{"compound": "Mg3Rh2NiIn3(10-10)", "space_group": "P-62m", "system": "19.6 Å thick", "method": "r²SCAN+rVV10", "vacuum work function [eV]": 4.20}
{"compound": "NaCoNi2O6(010)", "space_group": "C2/m", "system": "12.5 Å thick", "method": "r2SCAN", "largest on-site spin moment [Bohr magnetons]": 0.814}
{"compound": "In4P2AsSb", "space_group": "I-42m", "system": "Si_As, 1/4 substitution", "method": "HSE06", "remark": "doubtful: it includes the strain energy of another functional's geometry", "ΔE_sub [eV]": 1.86}
{"compound": "InGaAl3Sb5(010)", "space_group": "Cm", "system": "6.6 Å thick", "method": "r2SCAN", "theoretical minimum direct band gap [eV]": 0.561}
{"compound": "YNbO4", "space_group": "I4_1/amd", "method": "LDA", "theoretical band gap Eg [eV]": 4.04, "observed": "YNbO4 (C2/c): band gap = 4.4 eV (transmittance)"}
{"compound": "In2TeS4", "space_group": "I4/m", "system": "V_In^{×}, supercell size: 28 atoms", "method": "HSE06", "theoretical maximum gap around the Fermi energy [eV]": 1.337, "theoretical energy gap between occupied and unoccupied states [eV]": 0.235, "net μ_spin per cell [Bohr magnetons]": 3, "largest on-site spin moment [Bohr magnetons]": 0.321}
{"compound": "Cd2P3I(010)", "space_group": "C2/c", "system": "9.3 Å thick", "method": "HSE06", "theoretical minimum direct band gap [eV]": 0.811, "observed": "bulk Cd2P3I (Cc): band gap = 1.83 eV"}
{"compound": "Ba3SrPt4In8", "space_group": "Cm", "method": "PBEsol", "formation energy per atom [eV atom⁻¹]": -0.67}
{"compound": "Ca2Pd6Sb3", "space_group": "P31m", "system": "Bi_Sb, 1/9 substitution", "method": "r2SCAN", "electronic density of states near the Fermi level (within about 0.4 eV) [states/eV per atom]": 0.356}
{"compound": "SnGeO3", "space_group": "R-3", "system": "sheet, 2 layers", "method": "rVV10", "theoretical minimum direct band gap [eV]": 2.884}
{"compound": "PbO2", "space_group": "Pnma", "method": "PBEsol+D3", "electronic density of states near the Fermi level (within about 0.4 eV) [states/eV per atom]": 0.562}
{"compound": "FeCoPtNi", "space_group": "R3m", "method": "HSE06", "magnetic moment per atom [μ_B/atom]": 1.57, "observed": "Fe0.25Co0.25Ni0.25Pt0.25 (alloy, Fm-3m): saturation moment per atom = 1.464 μB (magnetization isotherm at 50 K)"}
{"compound": "HfZrSnSe6", "system": "Pt_Zr in a sheet, 1/4 substitution", "method": "HSE06", "remark": "doubtful: it includes the strain energy of another functional's geometry", "ΔE_sub [eV]": 3.12}
{"compound": "MoPd3(11-20)", "space_group": "R-3m", "system": "11.0 Å thick", "method": "MEAM (force field)", "surface energy γ [J/m^2]": 1.96}
{"compound": "Ni3Ge2", "space_group": "R-3m", "method": "HISS", "theoretical band gap Eg [eV]": 0.00}
{"compound": "Pb8Cd2Te3SSe6", "space_group": "Pm", "method": "GAM", "harmonic mean of the directional hole effective masses [m_e]": 0.236}
{"compound": "In3Ga4AlAs8", "space_group": "Cm", "system": "In_i^{×}, 32-atom supercell, elemental reference states", "method": "HSE06", "remark": "doubtful: it includes the strain energy of another functional's geometry", "E_f [eV]": 3.53}
{"compound": "Co2AlSi2", "space_group": "P-3m1", "method": "r2SCAN", "formation energy per atom [eV atom⁻¹]": -0.47}
{"compound": "Ti4C2SbP", "space_group": "P-6m2", "system": "neutral Sb-on-P antisite, 32-atom cell, from the pure elements", "method": "LDA", "remark": "doubtful: it includes the strain energy of another functional's geometry", "E_f [eV]": 1.97}
{"compound": "Hf3ZrC2Sn2", "space_group": "P3m1", "method": "vdW-DF2", "remark": "doubtful: it includes the strain energy of another functional's geometry", "formation energy per atom [eV atom⁻¹]": -0.62}
{"compound": "Ti6IrGe2", "space_group": "P-62m", "system": "V_Ti^{×} (13-fold site), 27-atom supercell, elemental reference states", "method": "MACE-MPA-0 (machine-learned potential)", "remark": "doubtful: it relaxed to a cell whose proportions differ from the given one's by over 8%", "E_f [eV]": 2.55}
{"compound": "CsRbSn4Br10", "space_group": "I422", "method": "vdW-DF-cx", "cell volume per atom [Å³ per atom]": 32.4}
{"compound": "BaPtSi3", "space_group": "I4mm", "system": "neutral Si vacancy (5-fold site), 25-atom cell, from the pure elements", "method": "r2SCAN", "E_f [eV]": 0.92}
{"compound": "PdAl", "space_group": "P2_13", "system": "Cu_Al, 1/16 substitution", "method": "PET-OMat-S (machine-learned potential)", "ΔE_sub [eV]": 1.56}
{"compound": "AgSb3Te4", "space_group": "I4/mmm", "method": "BLYP", "electronic density of states near the Fermi level (within about 0.4 eV) [states/eV per atom]": 0.474}
{"compound": "Sc3InAl3N7", "space_group": "Cm", "system": "V_N^{×} (site 1 of 7), supercell size: 42 atoms", "method": "OFR2", "theoretical maximum gap around the Fermi energy [eV]": 1.236, "theoretical energy gap between occupied and unoccupied states [eV]": 0.000}
{"compound": "V3W6Cr2", "system": "(110)-oriented film, thickness ≈ 8 Å, indices referred to the ordered cell", "method": "HSE06", "theoretical band gap Eg [eV]": 0.00}
{"compound": "Zr2S(11-20)", "space_group": "P-3m1", "system": "10.6 Å thick", "method": "HSE06", "electronic density of states near the Fermi level (within about 0.2 eV) [states/eV per atom]": 0.471}
{"compound": "HfZrVS6", "space_group": "R3", "system": "sheet, 1 layer", "method": "LDA", "remark": "doubtful: it includes the strain energy of another functional's geometry", "formation energy per atom [eV atom⁻¹]": -1.32}
{"compound": "wurtzite-stannite Cu2HgSiS4", "system": "Sb_S (site 3 of 3), 1/16 substitution", "method": "PBEsol", "net μ_spin per cell [Bohr magnetons]": 0.926, "largest on-site spin moment [Bohr magnetons]": 0.147}
{"compound": "TiAu2(101)", "space_group": "I4/mmm", "system": "9.5 Å thick", "method": "r2SCAN", "average nearest-neighbor distance [angstrom]": 2.728, "slab thickness between the outermost nuclei [angstrom]": 8.488, "separation of the closest pair of atoms [angstrom]": 2.660}
{"compound": "NbVCu4", "space_group": "C2/m", "method": "BEEF-vdW", "electronic density of states near the Fermi level (within about 0.4 eV) [states/eV per atom]": 0.789, "ΔH_mix relative to NbCu2 (Immm) and VCu2 (Immm) [meV atom⁻¹]": 3.736}